Computed values

Cr23C6 (chromium carbide) [No. 225], point defect B(C), 1/6 substitution by HSE03 → electronic DOS in a window of about ±0.4 eV centered on the Fermi energy 0.573 states/eV per atom
TiIrCoGe (titanium iridium cobalt germanide) [No. 119], neutral point defect Ti(Ge), 32-atom host supercell, chemical potentials taken from the elemental phases by r²SCAN → defect formation enthalpy ΔHf -0.18 eV
(001)-oriented intermetallic TiTa6W5 surface [No. 71], 13.6 Å thick by EAM (force field) → surface formation energy 2.29 J m-2
Mo2WSTe4Se [No. 8] by r2SCAN+rVV10 → calculated density 7.625 g/cc, mean NN distance 2.575 angstrom, a 17.79 angstrom, lattice parameter b 3.440 angstrom, c lattice constant 7.350 angstrom, β (conventional cell) 105.1 degrees
Ta2AlO6 (tantalum aluminum oxide) [No. 136], (001) slab, 13.4 Å thick by r2SCAN+SOC (remark: doubtful: it includes the strain energy of another functional's geometry) → surface formation energy 1.99 J m-2
Mo3InS3 (molybdenum indium sulfide) [No. 176], (0001) slab, 6.6 Å thick by SCAN+rVV10 (remark: doubtful) → electron work function 4.59 eV
RhCu7 [Fm-3m], neutral Cu vacancy (next to 10 Cu and 2 Rh), 32-atom cell by GGA-PBEsol → electronic DOS in a window of about ±0.4 eV centered on the Fermi energy 0.525 states/eV per atom
famatinite-type Cu3SbSe4, point defect Ir(Sb), 1/4 substitution by r²SCAN → electronic DOS in a window of about ±0.4 eV centered on the Fermi energy 0.339 states/eV per atom
1T-PtSe2, point defect Ga(Pt), 1/9 substitution by r2SCAN+rVV10 (remark: doubtful: it includes the strain energy of another functional's geometry) → energy of substitution -0.07 eV
TlHgInCl6 [P312], neutral H interstitial, 27-atom cell by DD-RSH-CAM (remark: doubtful) → calculated widest DOS gap near the Fermi level EF 2.369 eV
tetragonal CoRh2Sb by PBEsol+SOC → electronic DOS in a window of about ±0.2 eV centered on the Fermi energy 0.616 states/eV per atom, largest single-site spin moment (m_max) 1.619 μ_B, maximum magnitude of the site-projected orbital moment 0.145 μ_B [expt.: ordered moment = 2.24 μB (tetragonal D022 Heusler, single crystal, for Co, 10 K, single-crystal neutron diffraction)]
HfNi2Si2 (hafnium nickel silicide) [No. 139], point defect La(Hf), 1/5 substitution by GGA-PBEsol → energy of substitution 0.56 eV